First-principles data

Measurements on NaNbO3 (Pbcm) find a band gap of 3.4 eV (approximate typical value). When NaNbO3 (#160) is calculated with GLLB-SC, the computed E_gap is 4.64 eV.
We ran PBEsol on dhcp La (#194) (initial space group P63/mmc) (remark: doubtful) and found that its average v_F is 2.586 10⁵ m/s.
Experiment gives unstrained GeBi4Te7 (P-3m1) a band gap of 0.21 eV (electrical resistivity). We ran HSE03 on GeBi4Te7 (#164) ((0001)-plane biaxial strain: +3%, cell clamped out of plane) and found that its computed lowest direct band-gap energy E_dir is 0.620 eV.
We ran LDA on rock-salt TiN (Fm-3m) (+1% uniaxial strain along [111]) and found that its DOS within ~0.2 eV of E_F is 0.425 states/eV per atom and its average v_F is 6.992 10⁵ m/s.
We ran LDA on Ag2CoSnO4 (C2/m) (spins alternating (001) planes) and found that its total magnetic moment per atom is 0.00 μ_B/atom.
We ran PBEsol on Li2Si (R-3m) (-2% uniaxial strain along [0001]) and found that its average strain perpendicular to the loading direction is 0.188 %.
In the lab, unstrained AlN (P63mc) shows a volume of 10.43 Å³/atom (diffraction). We ran PBE+D3 on wurtzite AlN (+2.4% (11-20) biaxial strain) and found that its cell volume per atom is 10.9 Å^3/atom.
Measurements on unstrained ZrGe2 (Cmcm) find a volume of 17.78 Å³/atom (diffraction). We ran MACE-MPA-0 (machine-learned potential) on ZrGe2 (#63) (uniaxial [100] strain of +1.2%) and found that its cell volume per atom is 18.3 Å^3/atom.
We ran MACE-MPA-0 (machine-learned potential) on KRbSeBr6 (#119) and found that its cell volume per atom is 35.2 Å^3/atom.
We ran rev-vdW-DF2 on WMoTe4 (P-6m2) (at 6 GPa) and found that its cell volume per atom is 22.9 Å^3/atom.
We ran PBEsol on ordered Sc0.6Al0.4N (#12) and found that its mean bond length between the Al site and its 6 nearest neighbours is 2.111 angstrom.
We ran r²SCAN on ordered ZnS0.5Se0.5 (#156) (-1.2% (0001) biaxial strain) and found that its lattice strain Δd/d_0 of the (0001) planes is 0.708 %.
When Sc2CuS3Se (#187) (uniaxial [11-20] strain of +0.75%) is calculated with LDA, the cell volume per atom is 20.1 Å^3/atom.
When Zn7S6Se (#44) is calculated with r²SCAN, the unit-cell parameter a is 3.836 angstrom, the cell parameter along the b axis is 26.88 angstrom, the c is 5.424 angstrom, the ρ is 4.329 g/cm3, the ⟨d_NN⟩ is 2.339 angstrom and the shortest Zn nearest-neighbour distance is 2.327 angstrom.
When Cu3Sn (Cmcm) is measured, the band gap is 0 eV (metallic, no gap). When Cu3Sn (#221) is calculated with PBEsol, the computed E_gap is 0.00 eV.
When Ba2OTe (#156) (at 1.5 GPa) is calculated with PBE (remark: doubtful), the average high-frequency dielectric constant is 4.944.
When ReNCl4 (#79) (uniaxial [001] strain of +0.8%) is calculated with r2SCAN+rVV10, the cell volume per atom is 22.5 Å^3/atom.
We ran PBEsol on Ti2CuZnSi4 (#115) and found that its formation energy from the elements is -0.52 eV per atom.
We ran vdW-DF-C09 on Ga4N2PAs (#121) (remark: doubtful: it includes the strain energy of another functional's geometry) and found that its formation energy from the elements is -0.28 eV per atom.
We ran HSE06@PBE on ordered MgGe0.5Si0.5O3 (#9) (uniaxial [010] strain of +1.2%) and found that its computed lowest direct band-gap energy E_dir is 5.664 eV.
When LaScO3 (#156) is calculated with PBEsol (remark: doubtful: the cell is unstable against strain in DFT), the elastic modulus C11 is 202.2 GPa, the elastic modulus C12 is 157.7 GPa, the elastic modulus C13 is 83.67 GPa, the elastic modulus C33 is 142.2 GPa and the elastic modulus C44 is 66.85 GPa.
We ran PBE+D3(BJ) on Cs3SbAsCl9 (#156) and found that its cell volume per atom is 31.7 Å^3/atom.
We ran PBE+U on Gd2Ru7Tl2In14 (#65) and found that its formation energy from the elements is 0.02 eV per atom.
When NaBiF2Br2 (P4mm) (+2% biaxial strain in the (001) plane, other dimensions held) is calculated with PBE, the frequency of the lowest Γ-point optical mode (negative values denote imaginary frequencies) is -67.22 cm⁻¹.
We ran PET-MAD-S 1.6 (machine-learned potential) on CuNa2SbI6 (#83) and found that its bulk modulus K is 24 GPa.
We ran PBE on ordered PbZnS0.5Se1.5 (#6) and found that its hole eff. mass (directional harmonic avg.) is 0.339 m0.
We ran optB86b-vdW on H4FePtO4 (#10) and found that its DOS within ~0.2 eV of E_F is 0.376 states/eV per atom, its spin polarization near the Fermi level is -27.22 % and its largest atomic spin magnetic moment is 3.601 Bohr magnetons.
When Mn3CoNi8 (P4/mmm) is calculated with MEAM (force field), the frequency of the lowest Γ-point optical mode (negative values denote imaginary frequencies) is 98.26 cm⁻¹.
When ordered Ba0.5Sr0.5HfO3 (#123) ((110)-plane biaxial strain: +3%, cell clamped out of plane) is calculated with PBEsol (remark: doubtful), the hole eff. mass (directional harmonic avg.) is 1.248 m0.
When gamma-MoC (#187) (at 3 GPa) is calculated with PBE, the frequency of the lowest Γ-point optical mode (negative values denote imaginary frequencies) is 527.6 cm⁻¹.
When marcasite-type FeSe2 (#58) (uniaxial [001] strain of +1.5%) is calculated with PBE (remark: doubtful), the longest Fe bond length in the first coordination shell is 2.395 angstrom and the average strain perpendicular to the loading direction is -0.330 %.
When CuZnO2 (#156) is calculated with MACE-MPA-0 (machine-learned potential), the elastic modulus C44 is 20.65 GPa, the Poisson's ratio (Hill) is 0.408, the longitudinal sound velocity v_l (polycrystalline) is 5.389 km/s, the transverse sound velocity v_t of the polycrystalline aggregate is 2.123 km/s and the θ_D from elastic constants is 312.6 K.